Cu$_4$Pd$_5$ (No. 139)
functional: AM05
calculated band-gap energy: 0.0 eV

SnZrSe$_4$, isolated sheet, in-plane ε$_{xx}$ = ε$_{yy}$ = -1%
functional: r2SCAN
calculated band-gap energy: 0.0 eV

Co$_2$WHf$_3$Ge$_3$ (No. 38)
functional: HISS
calculated band-gap energy: 0.0 eV

CuSbAs (No. 198), at 1 GPa
functional: MS1
calculated band-gap energy: 0.0 eV

cubic CuLaO$_3$
functional: PBEsol
calculated band-gap energy: 0.0 eV

ordered Sc$_{0.5}$Ga$_{0.25}$Al$_{0.25}$N (No. 82), +1.5% axial strain in the [110] direction
functional: GW (G0W0 from HSE06)
calculated band-gap energy: 4.2 eV

C$_{28}$H$_{18}$N$_2$O$_2$ (No. 14), at 1.5 GPa
functional: PBEsol+D3(BJ)
calculated band-gap energy: 0.3 eV
experiment: C28H18N2O2 (P21/c): optical gap = 1.7 eV (film, UV-vis absorption edge)

CdSnGeO5 (C2/c)
functional: PBEsol
calculated band-gap energy: 1.6 eV

ZnAuCu$_3$ (No. 15)
functional: PBEsol
calculated band-gap energy: 0.0 eV

ordered Hf$_{0.5}$Zr$_{0.5}$Ag$_4$ (No. 12), +2.4% axial strain in the [100] direction
functional: EV93
calculated band-gap energy: 0.0 eV

Cu2HgSnS4 (I-42m), at 8 GPa
functional: GW (G0W0 from HSE06)
calculated band-gap energy: 0.6 eV
experiment: Cu2HgSnS4 (I-42m) at ambient pressure: band gap = 0.83 eV (powder, UV/Vis/NIR diffuse reflectance)

OsO$_4$ (No. 15), at 1.5 GPa
functional: HLE17
calculated band-gap energy: 3.2 eV

C$_{11}$H$_7$AuIN (No. 2), at 2 GPa
functional: rVV10
remark: doubtful: the cell isn't fully relaxed
calculated band-gap energy: 2.2 eV

Al$_2$Pt$_5$U (No. 139)
functional: HISS
calculated band-gap energy: 0.0 eV

NiCo$_2$Ru$_3$WTi (No. 24), at 8 GPa
functional: SCAN
calculated band-gap energy: 0.0 eV

MoWCo4Ni2 (Cmmm), -1.2% biaxial strain in the (010) plane
functional: BLYP
calculated band-gap energy: 0.0 eV